{"compound": "orthorhombic TaW3", "space_group": "No. 40", "method": "PET-MAD-S 1.6 (machine-learned potential)", "bulk modulus B_0 [GPa]": 227}
{"compound": "triclinic Mg4SnGeSi2O12", "space_group": "No. 1", "method": "HSE06", "calculated lowest direct band-gap energy E_dir [eV]": 4.737}
{"compound": "tetragonal CaO2", "space_group": "No. 139", "method": "PBEsol", "average electron effective mass [m0]": 1.37}
{"compound": "tetragonal AgCoAl", "space_group": "No. 107", "system": "under biaxial strain of +4.5% in the (001) plane", "method": "PBEsol", "cell length a [Å]": 3.014, "lattice parameter c [Å]": 9.118, "crystallographic density D_x [g/cm³]": 7.771, "mean nearest-neighbour distance [Å]": 2.521, "minimum distance from Co to its nearest neighbors [Å]": 2.418, "longest Co–neighbour distance in the first coordination sphere [Å]": 2.418}
{"compound": "orthorhombic TiF2Cl2", "space_group": "No. 65", "system": "under biaxial strain of -0.5% in the (010) plane", "method": "rev-vdW-DF2", "remark": "doubtful", "hole effective mass (harmonic mean over directions) [m0]": 1.498}
{"compound": "NaTaSO2", "space_group": "P4/mmm", "method": "MACE-MPA-0+D3(BJ) (machine-learned potential)", "remark": "without LO-TO splitting", "top zone-centre optical mode [cm^-1]": 497}
{"compound": "hexagonal HfTi3", "space_group": "No. 187", "method": "PBEsol", "cell volume per atom [Å^3/atom]": 18.0}
{"compound": "monoclinic MgSiO3", "space_group": "No. 12", "system": "+2.25% [010] uniaxial strain", "experiment": "unstrained MgSiO3 (enstatite, Pbca): band gap 8.8 eV (300 K, normal-incidence specular reflectance)", "method": "HSE06@PBE", "calculated band-gap energy [eV]": 6.06}
{"compound": "Pd2Au3Bi2Si3", "space_group": "P2/m", "method": "PBE", "remark": "doubtful: it includes the strain energy of another functional's geometry", "E_f [eV per atom]": -0.02}
{"compound": "orthorhombic SrLaCuO4", "space_group": "No. 63", "method": "MACE-MPA-0 (machine-learned potential)", "total-energy difference E − E(ordered I4mm) [meV/atom]": 5.458}
{"compound": "trigonal GeBi4Te7", "space_group": "No. 164", "experiment": "band gap 0.22 eV (0 K, intrinsic conductivity against temperature)", "method": "PBEsol", "calculated band-gap energy [eV]": 0.35}
{"compound": "monoclinic Ti3SiO8", "space_group": "No. 12", "system": "(001) biaxial strain, ε_∥ = +1.6%, ε_⊥ = 0", "method": "PBE", "calculated band-gap energy [eV]": 1.40}
{"compound": "Ti6GaAlC2", "space_group": "P4/mmm", "method": "PBE", "remark": "doubtful: it includes the strain energy of another functional's geometry", "E_f [eV per atom]": -0.64}
{"compound": "SrAl2TiO6", "space_group": "P4/mmm", "method": "PBEsol", "remark": "doubtful", "hole effective mass (harmonic mean over directions) [m0]": 0.636}
{"compound": "rhombohedral In2PAs", "space_group": "No. 160", "method": "PBE+D3(BJ)", "cell volume per atom [Å^3/atom]": 26.9}
{"compound": "trigonal CdSiAsBr", "space_group": "No. 156", "method": "MS2", "remark": "doubtful: the average over energy may be far from the value at the Fermi level itself, and can even change the other way", "DOS near E_F (about ±0.2 eV) [states/eV per atom]": 0.121}
{"compound": "CeLaCo2Si2", "space_group": "P4mm", "system": "+1% biaxial strain in the (001) plane", "method": "PBE", "max. atomic spin moment m_s [Bohr magnetons]": 0.508}
{"compound": "tetragonal Ba2CaHf3O9", "space_group": "No. 123", "method": "MACE-MPA-0 (machine-learned potential)", "E_f [eV per atom]": -3.49}
{"compound": "rhombohedral ZnGeN2", "space_group": "No. 160", "experiment": "ZnGeN2 (Pna21): highest zone-centre phonon 785.9 cm⁻¹ (single crystal, polarized micro-Raman)", "method": "PET-OMat-S (machine-learned potential)", "remark": "without LO-TO splitting", "top zone-centre optical mode [cm^-1]": 732}
{"compound": "beta-quartz GeO2", "method": "LDA", "average electron effective mass [m0]": 0.44}
{"compound": "hexagonal CrVS4", "space_group": "No. 187", "system": "[11-20], [0001] shear strain component = +6.75%", "method": "LDA", "calculated band-gap energy [eV]": 0.00}
{"compound": "monoclinic VOF", "space_group": "No. 14", "system": "+0.5% [001] uniaxial strain", "method": "CHGNet 0.3.0 (machine-learned potential)", "cell volume per atom [Å^3/atom]": 10.9}
{"compound": "rhombohedral ScZnAlO4", "space_group": "No. 160", "system": "under biaxial strain of +0.75% in the (0001) plane", "method": "LDA", "strain energy per atom [meV/atom]": 1.080, "direction-averaged in-plane stress σ_ip (positive for tension) [GPa]": 2.417}
{"compound": "Hg3SO6", "space_group": "P3121", "method": "r2SCAN+rVV10", "calculated lowest direct band-gap energy E_dir [eV]": 1.131}
{"compound": "L21 VNi2Sn", "method": "PBEsol", "max. atomic spin moment m_s [Bohr magnetons]": 0.577}
{"compound": "orthorhombic Al2SbPO8", "space_group": "No. 16", "method": "HSE06@PBE", "calculated lowest direct band-gap energy E_dir [eV]": 4.685}
{"compound": "tetragonal HfZr2NbO8", "space_group": "No. 115", "system": "+3% [100] uniaxial strain", "method": "MACE-MPA-0 (machine-learned potential)", "strain energy per atom [meV/atom]": 5.230, "axial stress under uniaxial loading (tensile positive) [GPa]": 4.849}
{"compound": "InSc3O6", "space_group": "Cm", "method": "LDA", "average electron effective mass [m0]": 0.74}
{"compound": "W4Mo3N7", "space_group": "P3m1", "method": "PET-OMat-S (machine-learned potential)", "cell volume per atom [Å^3/atom]": 10.3}
{"compound": "SnSi11", "space_group": "R3", "system": "+3% biaxial strain in the (0001) plane", "method": "LAK", "calculated band-gap energy [eV]": 0.87}
{"compound": "VSnS4", "system": "freestanding sheet", "method": "HSE03", "remark": "doubtful: the run may have ended in a false, metastable or unconverged electronic or spin state", "net magnetization [Bohr magnetons per atom]": 0.16}
{"compound": "cubic Sr3AsSb", "space_group": "No. 221", "method": "revTPSS", "average electron effective mass [m0]": 0.05}